With r²SCAN, we obtain for BeCd3Te4 (P-4m2, #115) a volume of 31.9 Å³ per atom.
Calculations on In2ScB2N5 (R3m) with r²SCAN yield a volume of 11.4 Å³ per atom.
With r²SCAN, we obtain for CuAu-ordered copper indium disulfide (biaxially strained by -0.8% in the (001) plane) a volume of 21.1 Å³ per atom. In experiments on unstrained CuInS2 (I-42d), the volume is 21.04 Å³/atom (diffraction).
Calculations on Cr8Ru (I4/mmm, #139) (biaxially strained by -3% in the (001) plane) with r²SCAN yield a volume of 11.1 Å³ per atom.
With HSE06+D3(BJ), we obtain for C8H6N2O2Te4 (P-1, #2) a volume of 13.9 Å³ per atom.
With GGA-PBEsol, we obtain for RhCo3Ag3Cu (P-4m2, #115) (biaxially strained by -2.25% in the (110) plane) a volume of 13.1 Å³ per atom.
With r²SCAN, we obtain for Cd2Zn2Se3Te (C2) (-1% biaxial strain in the (001) plane) a volume of 26.8 Å³ per atom.
Calculations on ordered Hf0.25Zr0.25Ti0.5O2 (Cm, #8) (biaxially strained by -0.8% in the (001) plane) with SevenNet-l3i5 (machine-learned potential) yield a volume of 13.2 Å³ per atom.
With LDA, we obtain for SnZnO2 (P2_1/m, #11) (under an applied pressure of 15 GPa) a volume of 12.2 Å³ per atom.
Calculations on AgCu5 (P-62m) with TM yield a volume of 12.3 Å³ per atom.
With r²SCAN, we obtain for Ag3Pd5 (C2/m) (C2/m order with 54% unlike pairs) a volume of 15.7 Å³ per atom.
With r²SCAN, we obtain for Al4Pb (P-3m1) a volume of 19.9 Å³ per atom.
Calculations on BaHfPb2O6 (F-43m, #216) with r²SCAN+rVV10 yield a volume of 14.7 Å³ per atom.
Calculations on Cd3Dy (Fm-3m) with MACE-MPA-0 (machine-learned potential) (remark: not the ground state) yield a volume of 23.1 Å³ per atom.
Calculations on AuPd2InSn4 (P-3m1, #164) with GGA-PBEsol yield a volume of 22.3 Å³ per atom.
Calculations on K2Ga2S3Se (R3m) with r²SCAN+D3(BJ) yield a volume of 29.5 Å³ per atom.